First-principles data

Experiment gives unstrained RbCl (Fm-3m) a volume of 35.60 Å³/atom (diffraction). Within PBEsol, B2 rubidium chloride (-0.5% biaxial strain in the (110) plane) is found to have a V/N of 29.2 Å³/atom. Ca1 Mn4 O12 Zn3 (space group Im-3, No. 204) was studied in PBE+U, where its formation energy per atom equals -1.92 eV atom⁻¹. Experiment gives Hf0.5Ti0.5O2 (orthorhombic, Pbcn) an optical gap of 3.42 eV (film, as deposited, indirect allowed transition, XPS Hf:Ti 0.48:0.52, optical absorption). ordered Hf<sub>0.5</sub>Ti<sub>0.5</sub>O<sub>2</sub> (space group Pc, No. 7) was studied in HSE06, where its calculated E<sub>gap</sub> equals 4.60 eV. Within PET-MAD-S 1.6 (machine-learned potential), Ge1 Hf2 N4 (space group P2<sub>1</sub>/m, No. 11) is found to have a formation energy per atom of -1.18 eV atom⁻¹. Y2Se3 (space group R-3m) was studied in LDA, where its formation energy per atom equals -1.88 eV atom⁻¹. Within LDA, O3-type sodium chromium disulfide (space group R-3m, No. 166) (remark: without LO-TO splitting) is found to have an ω<sub>max</sub>(Γ) of 324 cm⁻¹. Ca1 O6 Sr1 Ti2 (space group Amm2, No. 38) (-3% biaxial strain in the (001) plane) was studied in PBE0, where its calculated minimum direct band gap equals 4.831 eV. F4 K2 O1 Se1 (space group Cmcm, No. 63) was studied in PBEsol, where its electron band mass equals 2.35 m₀. La5 N4 Sb1 (space group C2/m, No. 12) was studied in PET-MAD-S 1.6 (machine-learned potential), where its bulk modulus K equals 72 GPa. Experiment gives Cu2O (Pn-3m) an electron mass of 0.99 m_e. Within LDA, Cu2O (space group Pn-3m) is found to have an electron band mass of 0.97 m₀. Within r2SCAN, Ge2 Pb1 Si1 (space group P3m1, No. 156) (remark: doubtful: it includes the strain energy of another functional's geometry) is found to have a formation energy per atom of 0.22 eV atom⁻¹. Within PBEsol, C7 Ge1 Si6 Sn2 (space group P3m1, No. 156) (-1% biaxial strain in the (0001) plane) is found to have a V/N of 12.8 Å³/atom.